First-principles data

compound & space group & system & functional & remark & result & measured \\
\hline
Cs$_{2}$I$_{6}$Sn (111) & Fm$\bar{3}$m & 20.0 Å thick & HSE06+D3(BJ) & - & EA 5.3 eV & - \\
zinc-blende AlN (110) & - & 9.3 Å thick & DFT (PBE) & - & EA 3.1 eV & AlN (phase not stated): electron affinity 1.9 eV (clean surface, approximate) \\
epsilon-FeSi & P2$_{1}$3 & Si$_\text{Fe}^{×}$, supercell size: 32 atoms, chemical potential limit: Si-rich & SevenNet-0 (machine-learned potential) & - & defect formation enthalpy ΔH$_{f}$ -0.1 eV & - \\
AuCu$_{2}$Sn (100) & Ama2 & 6.7 Å thick & DFT (PBE) & - & mean nearest-neighbour (NN) spacing 2.668 Å; film thickness (nucleus to nucleus) 5.021 Å; shortest interatomic distance d$_{min}$ 2.561 Å & - \\
GaIn$_{2}$N$_{3}$ & P3m1 & Hg$_\text{Ga}$ (site 1 of 2), substitution level 1/6 & DFT-LDA & doubtful: the moment doesn't fit the electron count, so bands are partly filled on this k-mesh & total magnetic moment per cell 0.648 μ_B; highest spin moment of any atom 0.091 μ_B & - \\
AlAs$_{3}$In$_{3}$P & P3m1 & - & DFT (PBEsol) & - & a-axis lattice constant 4.181 Å; unit cell dimension c 13.74 Å & - \\
Br$_{2}$Cl$_{4}$Cs$_{2}$PbSn & I4/mmm & - & PET-MAD-S 1.6 (machine-learned potential) & doubtful: the cell and its end members may not have kept one structure & enthalpy of mixing ΔH$_{mix}$ from the Fm$\bar{3}$m end members Cs$_{2}$PbSnBr$_{6}$ and Cs$_{2}$PbSnCl$_{6}$ 2.378 meV per atom & - \\
InGaNAs & P3m1 & (11-20) surface, 5.6 Å film & PET-OMat-S (machine-learned potential) & - & surface energy per unit area 0.1 J/m2 & - \\
S$_{2}$Se$_{4}$Sn$_{3}$ & Cm & 2D slab, 2 layers thick & HSE06@PBE & - & calculated smallest valence-to-conduction band gap at the same k-point 1.348 eV & - \\
In2GaSbAs2 & P3m1 & Zn substituting for Ga, 1 in 4 & PET-MAD-S 1.6 (machine-learned potential) & - & substitutional energy 0.5 eV & - \\
rock-salt SeSn (001) & Fm$\bar{3}$m & 8.9 Å thick & DFT (PBE) & - & valence band maximum below the vacuum level 4.3 eV & SeSn (orthorhombic (GeS-type, Pnma)): ionisation energy 4.92 eV ((100) face, XPS secondary cut-off) \\
MgCdZn2S4 & Pm & neutral S vacancy (next to 1 Cd, 2 Mg and 1 Zn), 32-atom cell, from the pure elements & PET-OMAD-S (machine-learned potential) & - & defect formation enthalpy ΔH$_{f}$ 3.3 eV & - \\
HfZrSe4 & P21/m & sheet, 1 layer & DFT (PBE) & - & valence band maximum below the vacuum level 5.6 eV & - \\
PtSbSr & P$\bar{6}$m2 & with +0.75% equibiaxial strain parallel to (0001) in the ordered crystal's frame & DFT (PBEsol) & - & electronic DOS in a window of about ±0.4 eV centered on the Fermi energy 0.482 states/eV per atom & - \\
NbSTe & R3m & - & DFT (PBE) & - & electronic DOS in a window of about ±0.2 eV centered on the Fermi energy 0.826 states/eV per atom; Fermi velocity averaged over the Fermi surface 3.294 10⁵ m/s & - \\
As$_{2}$LaRu$_{2}$ (100) & I4/mmm & 4.2 Å thick & DFT (PBEsol) & - & surface energy per unit area 1.4 J/m2 & - \\